When T-phase BiFeO3 (ε_[100] = +1.5%, uniaxial) is calculated with HSE06, the calculated band gap Eg is 2.90 eV.
We ran vdW-DF-C09 on MgTi3Ir4 in R-3m, No. 166 and found that its calculated band gap Eg is 0.00 eV.
When Li2MgSi in F-43m, No. 216 is calculated with revTPSS (remark: doubtful: the gap is so narrow that the bands may be crossed or inverted), the calculated band gap Eg is 0.10 eV.
We ran HSE06 on TaMoC2 in P-6m2, No. 187 (+4.5% shear deformation between [0001] and [11-20]) and found that its calculated band gap Eg is 0.00 eV.
When ZrS3 in Cmcm, No. 63 (ε_[001] = +0.5%, uniaxial) is calculated with LDA, the calculated band gap Eg is 0.88 eV. When unstrained ZrS3 (P21/m) is measured, the band gap is 2.0 eV (roughly, at an unstated temperature).
When Se in P2_1, No. 4 is calculated with QSGW, the calculated band gap Eg is 1.20 eV. As measured, Se (hexagonal tellurium structure) has a band gap of 1.8 eV (298 K).
We ran r2SCAN on ZrNb2Ti3Ge2Si in Amm2, No. 38 ((010) biaxial strain, ε = +2.4%) and found that its calculated band gap Eg is 0.00 eV.
We ran r2SCAN0 on RbBr3 in R-3m, No. 166 and found that its calculated band gap Eg is 4.24 eV.
We ran PBEsol+DMFT on CaFeRhP2 in F222, No. 22 (F222 ordering) and found that its calculated band gap Eg is 0.00 eV.
We ran GW (G₀W₀@PBEsol) on Ga5H9 in I4mm, No. 107 (at 1 GPa) and found that its calculated band gap Eg is 3.72 eV.
When AuGaS2 in I-42d, No. 122 (in the AgGaS2 lattice) is calculated with SCAN0, the calculated band gap Eg is 1.76 eV.
We ran TPSSh on CO2 in Pnma, No. 62 (at 1 GPa) and found that its calculated band gap Eg is 8.09 eV.
When Sr3Si2O7 in I4/mmm, No. 139 is calculated with r2SCAN, the calculated band gap Eg is 4.56 eV.
When C4H5N3O2 in P1 (at 6 GPa) is calculated with r2SCAN+D3(BJ), the calculated band gap Eg is 2.05 eV.
When SrPbH2O2ClBr in P3m1, No. 156 is calculated with r2SCAN, the calculated band gap Eg is 3.44 eV.
We ran AM05 on MgGa6Al in P4/mmm, No. 123 (at 2.5 GPa) and found that its calculated band gap Eg is 0.00 eV.
When AlB2 in P6/mmm (+2% uniaxial strain along [1-100], other dimensions held) is calculated with GW (G₀W₀@PBEsol), the calculated band gap Eg is 0.00 eV.
When Zr3TaNb8 in R3m (on the lattice of Zr3TaCr8) is calculated with HISS, the calculated band gap Eg is 0.00 eV.
When Pd6Si in P4/mmm (at 4 GPa) is calculated with WC, the calculated band gap Eg is 0.00 eV.
When NiZnCl6 in R-3, No. 148 is calculated with r2SCAN, the calculated band gap Eg is 0.52 eV.
We ran revTPSS on RbKNaSb in P-6m2, No. 187 and found that its calculated band gap Eg is 0.48 eV.
When InAl2N2As in P3m1 (on the lattice of GaAl2N2As) is calculated with HSE06, the calculated band gap Eg is 0.00 eV.
When Mo2N in I4_1/amd, No. 141 (ε_[110] = +0.8%, uniaxial) is calculated with PBEsol, the calculated band gap Eg is 0.00 eV. Measurements on unstrained Mo2N (phase not stated) find a band gap of 0 eV (a metal, no gap).
We ran r2SCAN on Sr2ZnF6 in I4/mmm, No. 139 and found that its calculated band gap Eg is 5.13 eV.